Calculated properties

Crystal & Space group & System & measured & Method & Remark & Volume [Å³ per atom] \\
\hline
LaScO4 & Cm & - & - & HSE06 & - & 12.9 \\
InGa3PSb2As & Pmm2 & -1% uniaxial strain along [001] & - & LDA & - & 25.3 \\
Sc7AlN8 & I4/mmm & - & - & HSE06 & - & 11.0 \\
V2Ir3Mg & P4/mmm & - & - & SevenNet-l3i5 (machine-learned potential) & - & 14.6 \\
3R-NbS2 & R3m & - & - & LDA & - & 18.0 \\
Mg5ZnS2Te4 & P3m1 & - & - & r²SCAN & - & 29.0 \\
Mg2Cd4TeSSe4 & C2/m & - & - & r²SCAN & - & 22.7 \\
In2GaAlP4 & I-4 & - & - & LDA & - & 22.2 \\
PtPbSe & Pca21 & - & - & PBEsol & - & 21.7 \\
Hg3ZnSeS2Te & Cm & - & - & LDA & - & 26.0 \\
NbRu & P4/nmm & - & NbRu (P4/mmm): volume 15.21 Å³/atom (diffraction) & PET-OMAD-S (machine-learned potential) & - & 15.6 \\
ThSi2-type YSi2 & I41/amd & +1.5% biaxial strain in the (001) plane & unstrained YSi2 (P6/mmm): volume 17.71 Å³/atom (diffraction) & r²SCAN & - & 19.3 \\
FeSi-type PtAl & - & uniaxial strain ε = +3.6% along [111] & - & r²SCAN & - & 14.7 \\
BaCaPd2Al4 & Amm2 & - & - & r²SCAN & - & 22.6 \\
Cd2Hg2ZnSe5 & Cm & - & - & LDA & - & 26.6 \\
B1 hafnium nitride & - & uniaxial strain ε = -1.2% along [111] & unstrained HfN (Fm-3m): volume 11.53 Å³/atom (diffraction) & PET-MAD-S 1.6 (machine-learned potential) & - & 11.6 \\
AuGaTe2 & I-42d & - & - & HSE06 & - & 29.9 \\
Ag3Ga2 & P-3m1 & - & - & PET-OMat-S (machine-learned potential) & - & 19.0 \\
HfCoNiSi3 & R3m & - & - & HSE06 & - & 14.4 \\
Ti3In & P4/mmm & - & - & PET-OMat-S (machine-learned potential) & - & 18.5 \\
SrNiCu2 & R3m & - & - & HSE06 & - & 19.6 \\
InAl2P3 & P3m1 & - & - & PET-MAD-S 1.6 (machine-learned potential) & - & 22.2 \\
InGa6P7 & R3m & at 2 GPa & - & PBEsol & - & 20.4 \\
SrCaO2 & P4/mmm & - & - & r²SCAN+D3(BJ)-ATM & - & 15.4 \\
MnRu2Sn & P4/mmm & - & - & HSE06 & - & 15.1 \\
CuAuIn4 & P4/mmm & - & - & PBEsol & - & 21.8 \\
TiVRhPt & Pmmm & - & - & HISS & - & 14.2 \\
Zn2GeSiAs4 & I-42m & - & - & LDA & - & 21.3 \\
Ca8Pd3Au & P422 & - & - & SG4 & - & 27.2 \\
NiPt5Cu4Ga2 & C2/m & at p = 4 GPa & - & MACE-MPA-0 (machine-learned potential) & - & 13.5 \\
ZrIr2Pt & P4/mmm & - & - & LDA & - & 15.1 \\
KAu2PSe4 & I222 & at p = 4.5 GPa & - & SevenNet-l3i5 (machine-learned potential) & doubtful: it relaxed to a cell whose proportions differ from the given one's by over 8% & 24.1 \\